First-principles data

C14 NbMn2 was studied in RPBE, where its spin moment of Nb equals 0.06 μB and its spin moment of Mn equals 1.21 μB. Within MS2, strontianite (SrCO3) [Pnma] is found to have a lattice constant a of 6.007 Å, a lattice constant b of 5.106 Å and a lattice constant c of 8.433 Å. When SrCO3 (Pnma) is measured, a = 6.023 Å (powder X-ray diffraction, on the paper's own axes). α-copper(I) azide was studied in B3LYP, where its volume equals 24 Å³/atom. Within vdW-DF2, TaMn2 [P63/mmc] is found to have a spin moment of Ta of 0.03 μB and a spin moment of Mn of 1.08 μB. Within r²SCANh, marcasite-type OsAs2 is found to have a calculated least direct gap of 1.59 eV. Be [P63/mmc] was studied in rVV10, where its volume equals 8 Å³/atom. Experiment gives it a volume of 8.11 Å³/atom (diffraction). Within r²SCANh, sursassite Mn2Al3Si3O11(OH)3 is found to have a lattice constant a of 8.624 Å, a lattice constant b of 5.734 Å, a lattice constant c of 9.662 Å and a cell angle β of 109.16 degrees. rutile nickel fluoride [P4_2/mnm, #136] was studied in r²SCAN+U, at 300 K with vibrations, where its volume equals 11 Å³/atom. As measured, it has a volume of 11.11 Å³/atom (diffraction). Within PBE+D3, CdI2-type titanium dichloride [P-3m1, #164] is found to have a formation energy of -1.5 eV/atom. Experimentally, TiCl2 (P-3m1) has a formation enthalpy of -513.8 kJ/mol (298 K). Within r²SCAN0, dhcp lanthanum is found to have an elastic constant C33 of 45.2 GPa, an elastic constant C44 of 10.1 GPa and an elastic constant C66 of 11.9 GPa. Within rev-vdW-DF2, antifluorite diberyllium boride is found to have a volume of 8 Å³/atom. Measurements on it find a volume of 8.49 Å³/atom (diffraction). Within PBE+D3, perovskite gadolinium scandate is found to have a formation energy of -3.6 eV/atom. rhombohedral Li3Al2 [R-3m, #166] was studied in rev-vdW-DF2, where its formation energy equals -0.2 eV/atom. hexagonal GdAgGe [P-62m, #189] was studied in revPBE+D3 (remark: in its own antiferromagnetic order), where its magnetic moment equals 0.0 μB/atom. Within rev-vdW-DF2, half-Heusler MnNiSb [F-43m] is found to have a longitudinal speed of sound of 4.88 km/s, a transverse speed of sound of 2.55 km/s and a Debye temperature of 331 K. As measured, it has a Debye temperature of 312 K (bulk, from wave vector dependent scattering, inelastic neutron scattering). hexagonal P4O10 [R3c] was studied in DFT-PBE (remark: it relaxed far from the starting structure), where its lattice constant a equals 11.550 Å and its lattice constant c equals 14.149 Å. Experiment gives P4O10 (R3c) a = 10.29, c = 13.35 Å.